In experiments on unstrained RuGa (Pm-3m), the volume is 13.64 Å³/atom (diffraction). Calculations on CsCl-type RuGa (-1.5% biaxial strain in the (001) plane) with SCAN yield an atomic volume of 13.1 A^3/atom.

With WC, we obtain for Cu5S [C2/m] an atomic volume of 12.0 A^3/atom.

With DFT-r2SCAN, we obtain for CrCoFe6Pt2Ni6 [Cm] (remark: doubtful) an atomic volume of 12.1 A^3/atom.

Calculations on Y2ZnIn [P4/mmm] with PET-MAD-S 1.6 (machine-learned potential) yield an atomic volume of 24.6 A^3/atom.

With PET-OMat-S (machine-learned potential), we obtain for Np2S5 [P42/nmc] an atomic volume of 19.5 A^3/atom.

With r2SCAN+rVV10, we obtain for SiSb2Te4 [R3m] (R3m order with 10% unlike pairs) an atomic volume of 29.7 A^3/atom.

With DFT-PBEsol, we obtain for Fe2PdMn6 [C2/m] (remark: not the ground state; doubtful) an atomic volume of 11.0 A^3/atom.

Calculations on CrIr2 [Cm] with MACE-MPA-0 (machine-learned potential) yield an atomic volume of 13.6 A^3/atom.

With BEEF-vdW, we obtain for chalcopyrite MgSnSb2 an atomic volume of 36.4 A^3/atom.

With DFT-PBEsol, we obtain for MnCo2InN [P4/mmm] (-0.8% uniaxial strain along [001]) an atomic volume of 11.1 A^3/atom.

Calculations on CrRuGa [P3m1] with DFT-r2SCAN yield an atomic volume of 13.7 A^3/atom.

With DFT-r2SCAN, we obtain for GdSH [P4/nmm] (at 2 GPa) an atomic volume of 15.5 A^3/atom.

With SG4, we obtain for ordered Mg0.25Cd0.75Se0.25Te0.75 [R3m] an atomic volume of 32.2 A^3/atom.

Calculations on CeCu2P2 [I4/mmm] with PET-OMat-S (machine-learned potential) yield an atomic volume of 16.0 A^3/atom.

With DFT-PBEsol, we obtain for MoFe4Au [F-43m] (+1% biaxial strain in the (001) plane) (remark: doubtful) an atomic volume of 12.4 A^3/atom.

Calculations on PdSeBr [C2/m] with r2SCAN+rVV10 yield an atomic volume of 24.2 A^3/atom.

Calculations on Ca2Ir4ZnSi3 [P-4m2] with DFT-r2SCAN yield an atomic volume of 16.9 A^3/atom.

Calculations on TiRuO4 [C2/m] with SevenNet-0 (machine-learned potential) yield an atomic volume of 12.6 A^3/atom.

With DFT-HSE06, we obtain for Ca2AgCuS2F2 [P-4m2] an atomic volume of 16.4 A^3/atom.

With DFT (LDA), we obtain for RbZnCoH6 [P312] an atomic volume of 10.6 A^3/atom.

Calculations on Ta4Zr [I4/m] with SG4 yield an atomic volume of 18.6 A^3/atom.

Calculations on ordered Hf0.5Ti0.5S1.5Se0.5 [Pm] (+0.5% biaxial strain in the (100) plane) with HSE06+D3 yield an atomic volume of 21.9 A^3/atom.

Measurements on ZnS (P63mc) find a volume of 19.81 Å³/atom (diffraction). With PET-OMat-S (machine-learned potential), we obtain for ZnS (zinc sulphide) [P3m1] an atomic volume of 20.2 A^3/atom.

With DFT-PBEsol, we obtain for Ga2SnGeO7 [Cm] an atomic volume of 12.1 A^3/atom.